First-principles data

Within hybrid DFT (HSE06), trigonal Ge1 Lu1 O6 Ta1 (space group P312, No. 149) is found to have a calculated bandgap of 5.11 eV. Within hybrid DFT (HSE06), GeVO4 (space group I41md) is found to have a HSE06 band gap of 2.84 eV. Within DFT (r2SCAN), orthorhombic B4 N2 O3 (space group Imm2, No. 44) is found to have a formation enthalpy of -1.92 eV/atom. tetragonal As1 Te2 Tl1 (space group I4$_1$md, No. 109) was studied in r2SCAN+rVV10, where its formation enthalpy equals -0.12 eV/atom. tetragonal F1 Fe1 O1 (space group P4/mbm, No. 127) was studied in r2SCAN+U, where its site magnetic moment (max.) equals 3.83 μB, its μ$_{0M}$ equals 0.00 T and its energy by which FM order is favored over the best competing order equals -264.9 meV per magnetic atom. Measurements on F1 Fe1 O1 (P42/mnm) find an ordered moment of 4.8 μB (for Fe, 4.2 K). Within DFT-PBE, tetragonal Al1 W2 (space group I4/mmm, No. 139) is found to have a magnetization M of 0.00 μB/atom. Within r2SCAN0, hexagonal F4 Li3 Rb1 (space group P-62c, No. 190) is found to have a volume of 14.3 Å³ per atom. Within r2SCAN+rVV10, hexagonal As3 Ca2 Cu3 Mg1 (space group P6$_3$/mmc, No. 194) is found to have a calculated bandgap of 0.00 eV. Within r2SCAN+U, monoclinic F4 Fe1 Mn3 O4 (space group C2, No. 5) is found to have a formation enthalpy of -2.31 eV/atom. tetragonal F2 Mg1 (space group P-4m2, No. 115) was studied in DFT-PBE, where its volume equals 34.0 Å³ per atom. In experiments on F2 Mg1 (P42/mnm), the volume is 10.87 Å³/atom (diffraction). Within r2SCAN+rVV10, TlCl2 (space group I41/a) is found to have a calculated minimum direct band gap of 2.37 eV. monoclinic Mn1 O4 Re1 (space group Cm, No. 8) was studied in DFT (r2SCAN), where its mass per unit volume equals 7.77 g/cc, its energy relative to competing phases equals 95 meV per atom and its cohesive energy of the solid equals 5.46 eV/atom. Within DFT (r2SCAN), K2GeAs2 (space group Ibam) is found to have a mass per unit volume of 3.23 g/cc, an energy relative to competing phases of -39 meV per atom and a cohesive energy of the solid of 2.78 eV/atom. orthorhombic Cl3 Cu1 Ni1 (space group Cmc2$_1$, No. 36) was studied in r2SCAN+U, where its mass per unit volume equals 3.91 g/cc and its energy relative to competing phases equals 97 meV per atom. rhombohedral B3 O11 Si2 V2 (space group R32, No. 155) was studied in DFT-PBE, where its volume equals 9.8 Å³ per atom. monoclinic Cl5 H1 Sb2 (space group Pm, No. 6) was studied in r2SCAN+D4, where its mass per unit volume equals 3.03 g/cc. Within DFT (r2SCAN), hexagonal Se1 V1 (space group P6$_3$/mmc, No. 194) is found to have a mass per unit volume of 5.86 g/cc, an energy relative to competing phases of -111 meV per atom and a cohesive energy of the solid of 4.66 eV/atom. Within DFT (r2SCAN), cubic S4 Tl3 V1 (space group I-43m, No. 217) is found to have a formation enthalpy of -0.74 eV/atom. hexagonal Au1 La1 S2 (space group P6$_3$/mmc, No. 194) was studied in DFT (r2SCAN), where its calculated minimum direct band gap equals 2.69 eV. Within DFT (r2SCAN), hexagonal N3 Ta1 Zr1 (space group P6$_3$mc, No. 186) is found to have a magnetization M of 0.00 μB/atom. TbAgIn (space group P63/mmc) was studied in DFT (r2SCAN), where its formation enthalpy equals -0.49 eV/atom. Within DFT (r2SCAN), Cs3MgBr4Cl (space group I4/mcm) is found to have a formation enthalpy of -2.00 eV/atom. Within r2SCAN+rVV10, CsEuCl3 (space group Pnma) is found to have a site magnetic moment (max.) of 6.85 μB, a μ$_{0M}$ of 0.48 T and an energy by which FM order is favored over the best competing order of 1 meV per magnetic atom. Within DFT (r2SCAN), hexagonal Be4 Co1 Mn1 (space group P6$_3$mc, No. 186) is found to have a formation enthalpy of -0.30 eV/atom.